Simulation summary

Compound; Space group; System; Functional; Atomic volume [Å³ per atom]; experiment
NiRhRu4; No. 156; -; r2SCAN+rVV10; 13; -
Pt2HfS2Se4; No. 156; pressurized to 0.5 GPa; HSE06+D3; 21; -
Zn2Hg3Mg2Se7; No. 160; -; SevenNet-0 (machine-learned potential); 28; -
Ga2Hg2Sr; No. 129; under biaxial strain of +1% in the (110) plane; PET-OMat-S (machine-learned potential); 25; -
TeSe3O8; No. 6; -1% [010] uniaxial strain; rev-vdW-DF2; 14; -
In2PAs; P3m1; -; GFN1-xTB (tight binding); 27; -
C12H4I4O2S4; No. 2; -; HSE06+D3(BJ); 17; volume 17.76 Å³/atom (300 K, diffraction)
Au3SrGe; No. 129; -; HSE; 22; volume 21.63 Å³/atom (295 K, diffraction)
Cr3Si-type Mo3Si; -; under biaxial strain of -1.5% in the (001) plane; r²SCAN; 14; unstrained Mo3Si (Pm-3n): volume 14.58 Å³/atom (diffraction)
Ga4InAlCu2La2; No. 25; -; mBEEF; 20; -
Pd3AgNb6; No. 38; -; r2SCAN+SOC; 17; -
TaTi4C5; No. 87; pressurized to 10 GPa; r2SCAN+SOC; 10; -
AlGa2BiN4; No. 39; -; MACE-MPA-0 (machine-learned potential); 13; -
Fe2V3Nb3; No. 69; ordered Fmmm structure with 50% unlike-atom pairs; GGA-PBEsol; 14; -
BaAl2TiO6; R3; R3 order with 33% unlike pairs; GGA-PBEsol; 14; -
NbNaS2; No. 187; -; GGA-PBEsol; 18; NbNaS2 (P63/mmc): volume 17.81 Å³/atom (diffraction)
NiAg3La2; No. 25; -; GGA-PBEsol; 22; -
Pb3CdSeTe3; Cm; at 4 GPa; PET-OMat-S (machine-learned potential); 30; -
W5MoN6; P3m1; +2% biaxial strain in the (0001) plane; GGA-PBEsol; 12; -
TiAl2; I41/amd; +3% biaxial strain in the (001) plane; MEAM (force field); 17; unstrained TiAl2 (Cmmm): volume 16.09 Å³/atom (diffraction)
InAu2Pd; No. 156; -2.25% [11-20] uniaxial strain; MACE-MPA-0 (machine-learned potential); 19; -
Na3Ba3As2Bi; No. 189; pressurized to 1.5 GPa; HSE; 31; -
Br; No. 64; pressurized to 2 GPa; rVV10; 28; Br (Cmce) at ambient pressure: volume 33.99 Å³/atom (250 K, diffraction)
C2Cl4N3P; No. 63; pressurized to 4 GPa; HSE06+D3(BJ); 16; -
Sc4TiCd5; P4/mmm; +0.5% biaxial strain in the (110) plane; PET-OMat-S (machine-learned potential); 22; -
Pb5SSe4; No. 71; -; GGA-PBEsol; 28; -
Ti2Zr2CaSr2BaO12; No. 160; -; rigid-ion Morse (force field); 13; -
Ca3BaS4; No. 65; Imma ordering; HSE; 26; -
Zr5SSe9; P3m1; -; r2SCAN+rVV10; 25; -
NaCl-type GaTe; -; -; r2SCAN+D4; 25; GaTe (C2/m): volume 29.94 Å³/atom (diffraction)
La8P2Te4SeS; No. 12; -; BEEF-vdW; 31; -
Ba2LaBiO6; R-3; -; r²SCAN; 17; -